{"compound": "tantalum ditelluride", "system": "sheet, constrained to the PtTe₂ lattice", "method": "WC", "N(E) within ~0.2 eV of EF [states/eV per atom]": 0.808}
{"compound": "Co₃Pt₂Ni₃", "space_group": "P4̄m2", "method": "DFT-LDA", "N(E) within ~0.2 eV of EF [states/eV per atom]": 1.324, "spin polarisation in the vicinity of the Fermi level [%]": -55.49, "maximum atom-resolved spin moment [μ_B]": 1.685}
{"compound": "ZnMnTe₂", "space_group": "Pmmm", "method": "MACE-MPA-0 (machine-learned potential)", "E_f [eV atom⁻¹]": -0.17}
{"compound": "ordered Zr₀.₂₅Ti₀.₇₅Si₂", "space_group": "C222", "system": "+1% biaxial strain parallel to (001)", "method": "DFT (PBE)", "N(E) within ~0.4 eV of EF [states/eV per atom]": 0.368, "energy relative to the unstrained structure [meV atom⁻¹]": 3.137, "avg. in-plane stress (+ = tension) [GPa]": 3.368}
{"compound": "Sc₃Y₂N₅", "space_group": "I4/mmm", "method": "LAK", "electron effective mass m* [m0]": 0.27}
{"compound": "ordered Sn₀.₀₆₂₅Ge₀.₀₆₂₅Si₀.₈₇₅", "space_group": "P4̄2m", "method": "HSE06 hybrid DFT", "calculated minimum direct energy gap [eV]": 0.884}
{"compound": "Al3GaN4", "space_group": "Pm-3m", "method": "DFT-LDA", "calculated energy gap [eV]": 1.67, "experiment": "Al0.75Ga0.25N (alloy, wurtzite, P63mc): band gap 5.25 eV (film, 300 K, deep-UV photoluminescence)"}
{"compound": "AuNi₂SbO₄", "space_group": "P2/m", "method": "MACE-MPA-0 (machine-learned potential)", "lowest q = 0 optical phonon frequency ν_opt (minus sign if imaginary) [cm-1]": -76.42}
{"compound": "wurtzite zinc oxide", "method": "PW91", "atomic volume [Å³/atom]": 12.2, "experiment": "volume 11.90 Å³/atom (298 K, diffraction)"}
{"compound": "LaScAl2O6", "space_group": "Imm2", "method": "DFT (PBE)", "electron effective mass m* [m0]": 1.72}
{"compound": "MnPd4", "space_group": "I4/mmm", "method": "DFT (PBE)", "mass per unit volume [g/cm3]": 10.51, "mean nearest-neighbour distance [Å]": 2.717, "cell length a [Å]": 2.839, "length of lattice vector c [Å]": 18.84, "mean distance d_avg of the 12 nearest atoms from the Pd site [Å]": 2.796}
{"compound": "MgPb₃O₄", "space_group": "I4mm", "system": "+2.25% biaxial strain parallel to (001)", "method": "rev-vdW-DF2", "energy relative to the unstrained structure [meV atom⁻¹]": 6.873, "avg. in-plane stress (+ = tension) [GPa]": 2.495}
{"compound": "fluorite-type Al₂Cu", "space_group": "Fm3̄m", "method": "PET-OMat-S (machine-learned potential)", "longitudinal sound speed in the polycrystalline material [km s⁻¹]": 6.109, "polycrystalline transverse sound velocity [km s⁻¹]": 3.228, "θD from elastic constants [K]": 426.2, "experiment": "Al2Cu (I4/mcm): Debye temperature 402 K (single crystal, from elastic constants, pulse-echo-overlap elastic constants at 4.2 K)"}
{"compound": "BaSrNCl", "space_group": "R3m", "method": "WC", "atomic volume [Å³/atom]": 24.6}
{"compound": "ordered Hf₀.₂₅Ti₀.₇₅O₂", "space_group": "C222", "method": "DFT (PBEsol)", "cell length a [Å]": 5.398, "b-axis lattice constant [Å]": 9.840, "length of lattice vector c [Å]": 5.403, "mass per unit volume [g/cm3]": 5.208, "mean nearest-neighbour distance [Å]": 1.937}
{"compound": "Ga6AlN7", "space_group": "C2/m", "method": "HSEsol", "calculated minimum direct energy gap [eV]": 2.083}